formula  space group  method  estimated Ce³⁺ Stokes shift [eV]  predicted full width at half maximum of each of the two Ce³⁺ emission sub-bands at 300 K [meV]
Y6Al2SiS14  P3  an estimate of Ce³⁺'s light (r2SCAN+U ΔSCF and a learned potential's force constants)  0.26  199
Ba3ZnO4  Pnma  an estimate of Ce³⁺'s light (r2SCAN+U ΔSCF and a learned potential's force constants)  0.39  255
pyrochlore lutetium stannate  -  an estimate of Ce³⁺'s light (PBEsol ΔSCF and a learned potential's force constants)  0.38  274
YBO3  Cmcm  an estimate of Ce³⁺'s light (PBEsol ΔSCF and a learned potential's force constants)  0.08  120
Sr2La2O5  Cc  an estimate of Ce³⁺'s light (r2SCAN+U ΔSCF and a learned potential's force constants)  0.39  256
Ca2SiS4  Pnma  an estimate of Ce³⁺'s light (PBEsol ΔSCF and a learned potential's force constants)  0.37  239
TlSrAsO4  P212121  an estimate of Ce³⁺'s light (PBEsol ΔSCF and a learned potential's force constants)  0.33  235
Sr2OI2  Ibam  an estimate of Ce³⁺'s light (r2SCAN+U ΔSCF and a learned potential's force constants)  0.27  210